Relaxed structures from a DFT study of interstitial Ar in Y3Al5O12 (Ia-3d)

They can include metastable forms and reference structures, such as a clean host or a free molecule. Learned potentials proposed many of the starting structures, and made any amorphous part.

A periodic cell (Al20ArO48Y12), relaxed in r2SCAN with forces of up to 0.47 eV/Å left:
81
Lattice="6.0052 6.0052 -6.0052 6.0052 6.0052 6.0052 6.0052 -6.0052 -6.0052" pbc="T T T"
Ar 11.281 1.45 -10.072
Al 10.468 -0.406 -8.873
O 13.29 2.47 -8.696
O 9.413 1.021 -8.362
Al 12.038 3.035 -7.565
O 8.503 3.362 -7.282
O 7.797 -0.372 -6.55
O 11.455 1.815 -6.426
O 12.613 4.239 -6.407
O 6.693 -4.13 -6.272
Al 9.119 -1.438 -6.05
Al 9.068 4.505 -6.058
Y 14.995 4.482 -6.065
Y 9.038 1.522 -6.021
O 6.649 1.916 -5.641
O 7.802 5.599 -5.492
O 10.288 -0.32 -5.397
O 13.792 6.361 -5.443
O 8.607 -2.564 -4.8
O 14.385 2.603 -4.835
O 9.674 3.395 -4.824
Y 6.46 -2.455 -4.567
Y 12.027 3.017 -4.521
Al 5.973 3.298 -4.528
O 6.441 -0.346 -4.224
O 12.416 0.641 -4.243
O 11.648 5.409 -4.244
O 5.72 5.201 -4.116
O 15.21 4.715 -3.674
O 9.377 7.189 -3.67
O 8.755 1.228 -3.642
O 4.804 2.494 -3.407
O 7.338 3.51 -3.36
O 13.252 8.37 -3.378
Y 10.558 -0.015 -3.043
Y 4.521 0.09 -3.028
Al 7.578 0.142 -2.964
Al 9.072 2.986 -3.019
Al 14.981 2.984 -3.045
Y 7.537 5.885 -3.006
Al 10.522 6.007 -3.034
Y 13.509 6.008 -3.038
Al 9.083 8.975 -3.004
O 4.868 -2.289 -2.73
O 10.831 2.383 -2.618
O 13.205 3.584 -2.626
O 8.651 -1.166 -2.419
O 2.656 1.257 -2.399
O 9.419 4.785 -2.411
O 6.394 0.651 -1.783
O 11.649 6.624 -1.811
O 5.693 5.356 -1.664
Y 12.037 8.906 -1.574
Y 6.081 2.983 -1.517
Al 12.016 2.999 -1.465
O 8.448 2.61 -1.258
O 3.641 3.444 -1.275
O 9.582 8.575 -1.287
O 4.24 -0.33 -0.638
O 7.821 6.354 -0.636
O 10.283 0.402 -0.494
O 11.423 4.288 -0.373
Al 12.018 11.79 -0.078
Al 6.014 0.011 -0.014
Y 3.011 1.511 -0.029
Al 8.982 1.507 -0.01
Y 9.046 4.508 -0.016
Al 6.064 6.026 0.012
Al 12.024 6.171 -0.019
Al 9.011 7.5 -0.037
O 11.257 10.075 -0.012
O 5.415 1.805 0.355
O 6.671 4.215 0.389
O 10.25 6.417 0.593
O 9.355 2.709 1.191
Al 6.054 2.999 1.485
O 8.675 4.861 2.398
O 4.834 3.601 2.621
Al 9.009 3.077 2.956
Al 7.541 6.057 2.973
O 6.416 5.448 4.161

A periodic cell (Al20ArO48Y12, charge +4, atomic moments summing to 1.8 μB), relaxed in r2SCAN with forces of up to 0.32 eV/Å left:
81
Lattice="6.0052 6.0052 -6.0052 6.0052 6.0052 6.0052 6.0052 -6.0052 -6.0052" pbc="T T T"
O 11.652 0.665 -10.172
Al 9.039 -2.951 -8.983
Al 10.499 0.063 -8.963
O 9.389 1.274 -8.35
Ar 12.808 2.299 -8.039
O 8.314 3.388 -7.234
Al 11.135 3.912 -7.079
O 7.772 -0.414 -6.591
O 10.207 5.393 -6.59
O 6.598 -4.181 -6.356
O 12.663 4.347 -6.335
O 10.808 2.467 -6.11
Al 9.015 -1.508 -5.982
Al 8.776 4.51 -5.996
Y 8.84 1.474 -5.948
Y 15.026 4.568 -5.947
Al 12.129 6.075 -5.903
O 6.551 1.783 -5.653
O 10.232 -0.34 -5.415
O 7.718 5.708 -5.367
O 13.844 6.43 -5.334
O 14.461 2.648 -4.797
O 8.424 -2.681 -4.723
O 9.345 3.449 -4.711
Y 5.889 -2.934 -4.555
Al 5.94 2.983 -4.524
Y 12.237 2.974 -4.467
O 12.357 0.612 -4.268
O 6.378 -0.611 -4.247
O 11.745 5.281 -4.186
O 9.713 6.884 -3.984
O 8.61 1.211 -3.575
O 15.407 4.824 -3.58
O 4.76 2.402 -3.369
O 7.184 3.531 -3.376
O 13.228 8.364 -3.356
Y 4.456 0.08 -3.184
Al 9.2 -2.69 -3.06
Al 7.451 0.015 -2.99
Y 10.518 0.116 -2.986
Y 7.416 5.697 -3.044
Y 13.556 6.027 -2.953
O 8.939 7.45 -2.974
Al 8.994 2.921 -2.915
Al 10.638 5.706 -2.922
O 4.688 -2.224 -2.726
O 10.821 2.429 -2.684
O 13.281 3.604 -2.577
O 8.624 -1.17 -2.388
O 2.618 1.22 -2.403
O 9.333 4.72 -2.353
O 6.289 0.577 -1.779
O 11.624 6.581 -1.792
O 5.624 5.422 -1.742
Y 5.977 2.899 -1.495
Al 12.018 3.009 -1.507
Y 12.035 9.042 -1.506
O 8.375 2.603 -1.201
O 3.627 3.367 -1.184
O 9.606 8.684 -1.234
O 10.222 0.408 -0.599
O 7.725 6.366 -0.535
O 11.361 4.214 -0.394
Y 2.926 1.511 -0.145
Al 11.959 0.055 0.01
Al 9.026 1.533 0.023
Y 8.973 4.5 0.012
Al 11.993 5.994 -0.024
Al 8.995 7.495 -0.011
Al 6.027 5.773 0.079
O 5.384 1.725 0.373
O 6.626 4.105 0.353
O 11.398 10.249 0.378
O 10.211 6.373 0.563
O 9.618 2.664 1.224
Al 6.041 2.92 1.498
O 8.566 4.812 2.345
O 4.872 3.651 2.6
Al 8.954 3.028 2.98
Al 7.474 6.011 2.989
O 6.357 5.453 4.229

A periodic cell (Al20ArO48Y12, charge +3, atomic moments summing to 0.9 μB), relaxed in r2SCAN with forces of up to 0.38 eV/Å left:
81
Lattice="6.0052 6.0052 -6.0052 6.0052 6.0052 6.0052 6.0052 -6.0052 -6.0052" pbc="T T T"
Al 11.982 -0.016 -11.964
O 11.662 0.655 -10.228
Al 9.085 -2.761 -9.057
Al 10.507 0.097 -9.045
O 13.229 2.436 -8.637
O 9.351 1.28 -8.431
Al 12.058 3.231 -7.619
O 8.411 3.625 -7.229
O 10.991 2.061 -6.793
O 7.823 -0.357 -6.655
O 6.659 -4.269 -6.401
O 12.652 4.28 -6.358
O 10.303 5.564 -6.331
Al 9.013 -1.508 -6.037
Y 15.021 4.515 -5.994
Y 8.934 1.478 -5.943
Al 9.007 4.497 -5.79
O 11.827 1.552 -5.693
O 6.627 1.795 -5.632
O 10.268 -0.386 -5.435
O 13.815 6.414 -5.397
O 7.772 5.627 -5.326
O 8.409 -2.593 -4.784
O 14.492 2.659 -4.748
O 9.619 3.314 -4.718
Y 6.055 -3.012 -4.561
Al 5.998 2.998 -4.485
Y 11.944 3.329 -4.419
O 6.438 -0.592 -4.28
O 11.632 5.512 -4.205
O 8.661 1.186 -3.6
O 15.37 4.916 -3.638
O 9.361 7.233 -3.56
O 4.743 2.401 -3.361
O 7.221 3.572 -3.357
O 13.221 8.455 -3.31
Y 4.548 0.035 -3.244
Al 8.982 -2.983 -2.997
Al 7.502 0.003 -3.014
Al 9.012 2.96 -2.965
Y 7.505 5.989 -3.005
Al 10.49 6.034 -2.953
Y 13.508 6.116 -2.993
Y 10.468 -0.053 -2.928
O 4.822 -2.277 -2.75
O 10.838 2.349 -2.638
O 13.268 3.598 -2.635
O 8.624 -1.198 -2.37
O 9.398 4.764 -2.419
O 5.594 5.368 -1.868
O 2.907 0.535 -1.807
O 6.321 0.587 -1.822
O 11.64 6.613 -1.768
Y 6.009 2.93 -1.513
Al 12.053 2.956 -1.5
Y 11.835 8.919 -1.455
O 8.397 2.609 -1.228
O 3.574 3.329 -1.249
O 9.569 8.643 -1.217
O 10.23 0.346 -0.622
O 7.797 6.301 -0.624
O 11.441 4.202 -0.402
Al 5.983 5.791 -0.195
Al 6.092 0.09 -0.004
Al 9.034 1.488 -0.036
Y 9.058 4.472 -0.049
Al 12.045 5.974 -0.038
Al 8.969 7.504 -0.015
Y 3.048 1.535 0.16
O 5.426 1.812 0.376
O 6.613 4.215 0.38
O 11.356 10.206 0.428
O 10.228 6.379 0.55
O 9.681 2.591 1.153
Al 6.011 3.016 1.53
O 8.679 4.678 2.335
Ar 7.017 6.776 2.254
O 4.759 3.614 2.625
Al 9.108 2.943 2.864
Al 7.93 5.105 3.856
O 6.275 5.232 4.303

A periodic cell (Al20ArO48Y12, charge +2), relaxed in r2SCAN with forces of up to 0.24 eV/Å left:
81
Lattice="6.0052 6.0052 -6.0052 6.0052 6.0052 6.0052 6.0052 -6.0052 -6.0052" pbc="T T T"
O 11.721 0.757 -10.244
Al 10.046 0.687 -9.842
Al 8.991 -3.005 -8.985
O 13.225 2.481 -8.593
O 9.248 1.329 -8.398
Ar 11.079 -0.448 -7.797
Al 11.959 3.026 -7.479
O 8.363 3.427 -7.149
O 7.786 -0.355 -6.567
O 6.659 -4.183 -6.369
O 12.575 4.232 -6.354
O 11.427 1.786 -6.314
Al 9.011 -1.473 -5.952
Y 8.967 1.534 -5.957
Y 14.949 4.51 -6.017
Al 6.052 6.021 -5.986
Al 11.975 5.994 -5.972
Al 9.016 4.534 -5.944
Al 12.061 0.095 -5.694
O 6.519 1.784 -5.658
O 13.728 6.427 -5.464
O 10.234 -0.339 -5.304
O 7.81 5.664 -5.324
O 8.401 -2.608 -4.756
O 14.397 2.66 -4.756
O 9.674 3.388 -4.769
Y 6.083 -2.906 -4.502
Al 5.863 2.999 -4.543
Y 12.02 3.06 -4.475
O 6.361 -0.572 -4.214
O 11.63 5.407 -4.189
O 12.411 0.672 -4.069
O 15.327 5.042 -3.803
O 8.696 1.202 -3.586
O 9.41 7.287 -3.596
O 7.355 3.115 -3.543
O 4.728 2.38 -3.358
O 13.164 8.477 -3.36
O 6.591 4.277 -3.072
Al 9.022 -2.937 -2.973
Y 4.485 -0.019 -2.998
Al 7.512 0.015 -3.016
Al 9.149 3.005 -2.99
Al 10.487 6.016 -2.998
Y 7.556 6.276 -3.003
Y 10.509 0.009 -2.924
Y 13.454 5.995 -2.912
Al 14.909 9.078 -2.909
O 4.753 -2.401 -2.646
O 10.834 2.426 -2.585
O 13.254 3.652 -2.606
O 8.628 -1.182 -2.366
O 2.652 1.215 -2.351
O 9.298 4.824 -2.434
O 6.364 0.588 -1.792
O 11.59 6.592 -1.761
Y 6.023 2.781 -1.487
Al 12.045 3.031 -1.468
Y 11.974 9.026 -1.488
O 8.401 2.698 -1.24
O 3.6 3.416 -1.205
O 9.584 8.635 -1.195
O 4.21 -0.352 -0.59
O 7.718 6.385 -0.564
O 10.214 0.386 -0.543
O 11.353 4.221 -0.345
Al 8.922 1.493 -0.123
Y 3.001 1.527 -0.006
Y 8.96 4.526 -0.001
Al 11.963 6.029 0.011
Al 8.976 7.525 0.032
O 6.538 4.262 0.328
O 5.363 1.797 0.401
O 11.384 10.258 0.356
O 10.161 6.358 0.619
O 9.602 2.354 1.285
Al 5.952 3.047 1.509
O 8.609 4.781 2.384
O 4.767 3.672 2.658
Al 7.53 6.005 3.101
O 6.385 5.41 4.278

A periodic cell (Al40ArO96Y24, charge +2), relaxed in r2SCAN with forces of up to 0.10 eV/Å left:
161
Lattice="0 0 -12.0104 0 12.0104 0 12.0104 0 0" pbc="T T T"
Al 6.009 6.022 -11.995
Al 2.974 10.529 -11.999
O 11.442 10.294 -11.65
O 5.419 1.798 -11.616
O 6.625 4.232 -11.609
O 0.588 7.839 -11.637
O 7.786 0.321 -11.484
O 10.246 2.8 -11.398
O 4.251 5.657 -11.381
O 10.221 6.359 -11.403
O 1.726 11.674 -11.394
O 2.489 3.416 -10.797
O 8.393 8.618 -10.81
O 3.6 9.413 -10.787
O 9.06 2.403 -10.579
Al 6.017 3.014 -10.479
Y 0.258 3.334 -10.532
Y 5.985 9.015 -10.507
Al 0 9.059 -10.504
O 0.4 5.511 -10.214
O 6.402 6.628 -10.2
O 5.621 11.412 -10.238
Ar 11.214 0.748 -10.061
O 3.379 1.21 -9.609
O 2.655 7.245 -9.606
O 9.317 10.766 -9.601
O 8.655 4.808 -9.541
O 4.8 3.618 -9.351
O 1.237 9.639 -9.376
O 7.184 2.398 -9.273
O 10.794 8.454 -9.349
Y 7.458 0.063 -9.084
Al 8.946 8.993 -9.069
Al 4.518 0.004 -9.006
Al 3.041 3.002 -8.991
Y 4.523 6.011 -9.001
Al 7.513 6.036 -8.966
Al 1.535 6.058 -8.972
Y 10.514 6.053 -9.011
Al 3.026 9.007 -9.01
Y 1.588 11.968 -8.914
Al 8.953 3.062 -8.831
O 1.223 2.367 -8.677
O 10.785 3.523 -8.712
O 4.784 8.411 -8.633
O 7.2 9.607 -8.64
O 2.623 4.79 -8.404
O 8.662 7.271 -8.359
O 3.386 10.803 -8.387
O 9.309 1.012 -8.127
Al 10.061 11.387 -8.128
O 5.634 0.597 -7.784
O 6.386 5.408 -7.767
O 0.369 6.625 -7.781
O 11.744 11.359 -7.748
Y 5.96 3.003 -7.46
Al 12 2.96 -7.527
Y 0.109 8.962 -7.484
Al 5.993 9.014 -7.496
O 9.636 9.725 -7.275
O 3.608 2.635 -7.216
O 2.406 8.641 -7.215
O 8.399 3.383 -7.138
O 1.821 0.363 -6.608
O 10.218 5.634 -6.621
O 4.213 6.373 -6.608
O 7.732 11.613 -6.518
O 11.425 1.768 -6.371
O 0.579 4.209 -6.41
O 6.615 7.798 -6.373
O 5.371 10.212 -6.355
Al 0.05 0.012 -5.974
Al 3.023 1.504 -5.991
Y 2.99 4.511 -5.995
Al 5.997 6.013 -5.993
Al 11.998 5.993 -6.002
Al 3.005 7.5 -5.995
Y 8.988 7.494 -5.986
Y 3.037 10.499 -5.964
Al 5.985 12.001 -5.984
Y 8.927 1.519 -5.914
Al 9.025 4.522 -5.947
Al 8.912 10.534 -5.845
O 11.359 7.811 -5.658
O 6.586 1.792 -5.609
O 5.393 4.23 -5.62
O 0.622 10.219 -5.61
O 4.225 0.374 -5.381
O 7.808 5.664 -5.381
O 1.769 6.379 -5.409
O 10.206 11.657 -5.419
O 2.404 2.635 -4.795
O 3.609 8.623 -4.779
O 8.384 9.312 -4.759
O 9.625 3.383 -4.748
Y 0.001 3.011 -4.511
Al 5.993 3.018 -4.483
Y 5.977 8.987 -4.484
Al 11.994 9.004 -4.503
O 0.37 0.624 -4.239
O 11.638 5.403 -4.217
O 5.638 6.613 -4.21
O 6.367 11.386 -4.194
O 8.629 1.207 -3.575
O 3.372 4.801 -3.61
O 9.38 7.207 -3.593
O 2.659 10.795 -3.635
O 4.785 2.403 -3.36
O 7.222 3.627 -3.376
O 1.211 8.405 -3.38
O 10.772 9.612 -3.384
Al 1.536 0.012 -3.081
Y 4.508 0.003 -2.992
Al 3.005 3.008 -3.01
Al 9.008 3.019 -2.98
Y 1.509 6.003 -3.002
Al 4.502 6.013 -2.995
Y 7.502 6.005 -2.989
Al 10.517 6.002 -2.985
Al 3.001 9.01 -2.998
Al 9.002 8.98 -2.973
Al 7.488 12 -2.978
Y 10.496 11.998 -3.046
O 1.233 3.589 -2.652
O 10.798 2.389 -2.609
O 7.215 8.391 -2.615
O 4.779 9.613 -2.618
O 2.628 1.214 -2.4
O 9.387 4.794 -2.355
O 3.372 7.234 -2.395
O 8.633 10.785 -2.402
O 0.402 11.363 -1.911
O 6.352 0.608 -1.782
O 5.627 5.403 -1.772
O 11.654 6.668 -1.803
Al 0.026 3 -1.504
Y 5.997 3.014 -1.495
Y 0.001 8.984 -1.523
Al 5.995 9 -1.495
O 8.336 2.642 -1.242
O 3.614 3.375 -1.218
O 9.628 8.635 -1.204
O 2.381 9.402 -1.213
O 10.253 0.33 -0.658
O 1.846 5.697 -0.6
O 7.784 6.386 -0.607
O 4.19 11.661 -0.587
O 11.612 4.333 -0.456
O 5.393 7.795 -0.354
O 6.593 10.215 -0.37
O 0.614 1.773 -0.331
Al 0.089 11.958 -0.276
Al 8.983 1.459 -0.134
Y 3.031 1.521 -0.002
Al 3.063 4.547 -0.028
Y 8.937 4.52 -0.003
Al 0.026 6.084 -0.041
Y 3.033 7.537 -0.006
Al 9.012 7.496 -0.009
Y 8.997 10.488 -0.012
Al 5.992 12.001 -0.018

A periodic cell (Al40ArO96Y24, charge +2), relaxed in r2SCAN:
161
Lattice="0 0 -12.0104 0 12.0104 0 12.0104 0 0" pbc="T T T"
Al 3.027 10.504 -11.988
O 5.366 1.806 -11.66
O 0.528 7.786 -11.678
O 11.398 10.246 -11.665
O 6.609 4.222 -11.65
O 7.724 0.405 -11.481
O 4.224 5.635 -11.42
O 10.202 6.366 -11.398
O 1.817 11.643 -11.366
O 2.406 3.39 -10.79
O 8.431 8.651 -10.785
O 3.676 9.364 -10.798
O 9.61 2.331 -10.748
Al 11.881 8.988 -10.557
Al 5.976 3.014 -10.524
Y 0.101 3.095 -10.534
Y 6.038 8.996 -10.537
O 11.74 0.739 -10.259
O 0.378 5.422 -10.226
O 6.391 6.608 -10.237
O 5.638 11.401 -10.219
Al 10.059 0.682 -9.876
O 9.34 11.046 -9.838
O 3.418 1.258 -9.613
O 8.64 4.761 -9.648
O 2.712 7.179 -9.625
O 1.365 9.091 -9.545
O 7.17 2.436 -9.372
O 4.78 3.637 -9.378
O 10.757 8.367 -9.357
O 0.606 10.26 -9.082
Y 1.572 0.247 -9.026
Al 3.031 3.054 -8.996
Al 1.535 6.001 -9.024
Y 4.537 5.978 -9.016
Al 7.505 5.99 -9.02
Y 10.503 5.975 -9.013
Al 3.169 8.961 -8.998
Al 9.002 8.965 -8.995
Al 4.5 11.995 -9.018
Al 8.916 3.055 -8.939
Y 7.452 11.978 -8.946
O 10.778 3.587 -8.666
O 1.228 2.463 -8.61
O 4.869 8.401 -8.634
O 7.273 9.632 -8.64
O 3.309 10.797 -8.461
O 9.272 1.313 -8.423
O 2.645 4.796 -8.386
O 8.634 7.195 -8.404
O 5.6 0.592 -7.777
O 6.388 5.396 -7.794
O 0.385 6.562 -7.794
Ar 11.081 11.54 -7.821
Y 5.975 3.005 -7.5
Al 11.981 3.017 -7.489
Y 0.073 8.756 -7.49
Al 6.061 9.019 -7.498
O 3.593 2.626 -7.213
O 8.368 3.414 -7.187
O 2.435 8.627 -7.237
O 9.607 9.394 -7.219
O 1.708 0.381 -6.592
O 10.222 5.642 -6.612
O 4.229 6.383 -6.617
O 7.806 11.649 -6.596
O 0.584 4.222 -6.363
O 6.633 7.801 -6.368
O 5.396 10.228 -6.396
O 11.424 1.783 -6.326
Al 5.984 0.003 -6
Al 2.975 1.51 -5.991
Y 8.97 1.527 -5.977
Y 3.007 4.514 -5.994
Al 8.995 4.535 -5.985
Al 6.003 6.011 -6.007
Al 12.005 5.977 -5.979
Al 3.026 7.505 -5.992
Y 8.991 7.513 -5.993
Y 2.994 10.505 -6.023
Al 9.012 10.519 -5.962
Al 0.06 0.088 -5.708
O 0.534 10.258 -5.692
O 6.593 1.787 -5.637
O 5.387 4.227 -5.644
O 11.41 7.777 -5.61
O 4.18 0.358 -5.413
O 7.783 5.658 -5.384
O 1.786 6.386 -5.408
O 10.23 11.669 -5.314
O 2.368 2.639 -4.783
O 9.609 3.392 -4.79
O 3.598 8.664 -4.794
O 8.394 9.383 -4.78
Al 5.99 3.015 -4.513
Y 11.989 3.067 -4.468
Y 5.99 9.013 -4.503
Al 11.987 9.036 -4.504
O 11.63 5.403 -4.214
O 5.618 6.627 -4.226
O 6.357 11.41 -4.234
O 0.388 0.67 -4.077
O 8.62 1.238 -3.598
O 3.358 4.802 -3.614
O 9.371 7.237 -3.62
O 2.604 10.808 -3.612
O 4.77 2.409 -3.391
O 7.206 3.627 -3.392
O 1.205 8.431 -3.387
O 10.785 9.643 -3.369
Y 4.5 0.005 -3.016
Al 7.483 0.012 -3.023
Al 2.991 3.019 -3.006
Al 8.988 3.041 -3.024
Y 1.496 6.022 -2.999
Al 4.492 6.017 -3.008
Y 7.49 6.023 -3.011
Al 10.493 6.023 -3.009
Al 2.991 9.022 -2.998
Al 8.997 9.014 -3.005
Al 1.527 0.006 -2.915
Y 10.481 0.026 -2.937
O 10.761 2.417 -2.611
O 1.199 3.628 -2.625
O 7.209 8.412 -2.639
O 4.773 9.626 -2.641
O 2.658 1.229 -2.369
O 9.363 4.812 -2.403
O 3.359 7.233 -2.4
O 8.62 10.816 -2.405
O 6.355 0.625 -1.811
O 5.628 5.41 -1.797
O 11.63 6.606 -1.8
O 0.369 11.41 -1.749
Y 5.969 3.033 -1.525
Al 11.993 3.017 -1.499
Al 5.985 9.011 -1.514
Y 12.005 9.017 -1.513
O 8.367 2.705 -1.246
O 3.6 3.394 -1.227
O 9.602 8.638 -1.224
O 2.393 9.388 -1.197
O 10.205 0.379 -0.559
O 1.771 5.641 -0.6
O 7.796 6.372 -0.607
O 4.215 11.645 -0.611
O 0.634 1.809 -0.394
O 5.402 7.788 -0.382
O 6.594 10.222 -0.381
O 11.358 4.213 -0.348
Al 8.898 1.491 -0.153
Al 0.055 0.004 -0.003
Al 5.978 0.009 -0.017
Y 3.027 1.519 -0.031
Al 3.002 4.52 -0.012
Y 8.972 4.53 -0.016
Al 5.997 6.008 -0.013
Al 11.988 6.022 -0.019
Y 3.006 7.508 -0.008
Al 9.006 7.51 -0.006
Y 8.947 10.502 -0.043

A periodic cell (Al20ArO48Y12), relaxed in r2SCAN with forces of up to 0.37 eV/Å left:
81
Lattice="6.0052 6.0052 -6.0052 6.0052 6.0052 6.0052 6.0052 -6.0052 -6.0052" pbc="T T T"
O 11.627 0.583 -10.241
Al 10.503 -0.017 -9.031
O 13.18 2.407 -8.623
O 9.395 1.203 -8.412
Al 11.99 2.997 -7.462
O 8.419 3.375 -7.263
O 7.794 -0.367 -6.634
O 6.585 -4.254 -6.403
O 11.397 1.71 -6.364
O 12.666 4.126 -6.261
Al 8.983 -1.51 -6.033
Al 6.034 -0.036 -5.99
Y 9.013 1.477 -6.019
Al 8.945 4.479 -6.012
Y 15.002 4.479 -6.027
O 6.639 1.771 -5.61
O 13.796 6.392 -5.483
O 10.224 -0.426 -5.407
O 7.758 5.635 -5.433
O 8.354 -2.619 -4.827
O 9.296 3.271 -4.81
Y 12.455 2.435 -4.551
Y 5.995 -3.03 -4.522
Al 6.027 2.989 -4.512
O 6.381 -0.657 -4.235
Ar 11.231 4.504 -4.068
O 11.705 6.757 -4.127
O 15.365 4.802 -3.657
O 9.185 7.279 -3.67
O 8.645 1.121 -3.6
O 4.81 2.383 -3.373
O 7.214 3.623 -3.362
O 13.317 8.473 -3.359
Al 3.04 -3.004 -3.016
Al 8.954 -3.003 -3.039
Al 7.513 -0.074 -3.022
Y 10.506 -0.105 -3.024
Y 4.526 -0.002 -3.026
Al 8.973 2.899 -3.043
Al 3.056 3.02 -2.996
Y 7.486 5.988 -3.026
Y 13.517 6.099 -3.001
Al 10.445 6.381 -2.872
O 10.846 2.263 -2.722
O 13.263 3.53 -2.686
O 4.801 -2.402 -2.613
O 8.64 -1.275 -2.393
O 2.616 1.154 -2.418
O 9.381 4.971 -2.341
O 6.39 0.535 -1.831
O 5.623 5.375 -1.801
O 11.671 6.639 -1.668
Al 12.011 2.955 -1.554
Y 6.002 3.086 -1.56
Y 12.062 9.007 -1.512
O 8.476 2.624 -1.269
O 3.55 3.419 -1.277
O 9.625 8.556 -1.271
O 10.225 0.313 -0.633
O 4.244 -0.425 -0.495
O 7.77 6.371 -0.532
O 11.428 4.176 -0.417
Al 5.993 0.194 -0.058
Y 2.96 1.504 -0.055
Al 9.049 1.485 -0.046
O 5.223 1.917 0.001
Y 9.014 4.468 -0.01
Al 5.994 5.825 -0.01
Al 9.099 7.432 -0.041
Al 11.995 11.984 -0.008
O 6.627 4.074 0.369
O 11.397 10.19 0.363
O 10.262 6.31 0.613
O 9.651 2.596 1.187
O 8.588 8.559 1.211
Al 5.952 2.688 1.481
O 6.417 6.335 1.789
O 8.731 4.758 2.372
O 4.783 3.488 2.601
Al 7.554 5.845 3.047
O 6.372 5.335 4.229

A periodic cell (Al20ArO48Y12), relaxed in r2SCAN with forces of up to 0.43 eV/Å left:
81
Lattice="6.0052 6.0052 -6.0052 6.0052 6.0052 6.0052 6.0052 -6.0052 -6.0052" pbc="T T T"
O 11.712 0.774 -10.242
Al 10.076 1.072 -9.83
Ar 10.094 -1.18 -9.056
Al 8.917 3.122 -8.796
O 13.261 2.382 -8.564
O 9.363 1.362 -8.269
Al 11.983 2.927 -7.475
O 8.358 3.41 -7.083
O 7.847 -0.393 -6.528
O 6.717 -4.188 -6.364
O 12.542 4.177 -6.37
O 11.416 1.757 -6.288
Y 14.969 4.545 -6.153
Al 9.068 -1.542 -5.938
Al 6.056 0.005 -5.892
Y 9.056 1.482 -5.896
Al 8.984 4.498 -5.871
O 6.631 1.776 -5.582
O 10.265 -0.402 -5.344
O 7.774 5.636 -5.314
O 8.468 -2.671 -4.736
O 14.452 2.732 -4.708
O 9.641 3.357 -4.713
O 14.735 6.246 -4.6
Y 6.225 -2.87 -4.48
Y 12.036 3.033 -4.471
Al 5.992 2.973 -4.449
O 11.775 5.454 -4.183
O 6.478 -0.594 -4.095
O 12.395 0.626 -4.133
O 9.416 7.215 -3.575
O 8.653 1.217 -3.448
O 4.697 2.376 -3.408
O 7.22 3.565 -3.35
O 13.242 8.381 -3.243
Y 4.486 -0.06 -3.075
Y 10.508 -0.013 -2.975
Al 10.541 6.003 -2.983
Al 9.059 8.969 -2.955
Al 2.942 2.704 -2.885
Al 9.025 3.023 -2.94
Y 7.443 6 -2.907
Y 13.484 6.017 -2.768
O 4.789 -2.45 -2.635
Al 7.497 0.078 -2.648
O 10.852 2.462 -2.598
O 13.335 3.612 -2.577
O 8.685 -1.292 -2.432
O 9.393 4.816 -2.377
O 2.611 1.068 -2.322
O 5.975 0.77 -1.921
O 11.634 6.597 -1.709
O 5.98 5.279 -1.554
Al 12.059 3.015 -1.455
Y 6.048 3.05 -1.422
Y 11.985 9.014 -1.41
O 8.443 2.747 -1.161
O 9.661 8.621 -1.154
O 3.593 3.246 -1.126
O 7.766 0.277 -0.709
O 10.347 0.417 -0.666
O 4.193 -0.423 -0.497
O 7.884 6.426 -0.416
O 11.477 4.24 -0.314
Al 5.963 -0.006 -0.128
Al 8.96 1.408 -0.109
Al 0.044 0.025 0.008
Y 9.017 4.517 0.029
Y 3.051 1.439 0.106
Al 6.095 5.98 0.096
Al 9.089 7.548 0.118
O 5.518 1.745 0.443
O 11.386 10.245 0.454
O 6.704 4.183 0.559
O 10.282 6.366 0.682
O 9.681 2.547 1.226
Al 6.05 2.955 1.599
O 8.612 4.733 2.433
O 4.823 3.567 2.696
Al 7.474 5.918 3.045
O 6.383 5.33 4.266
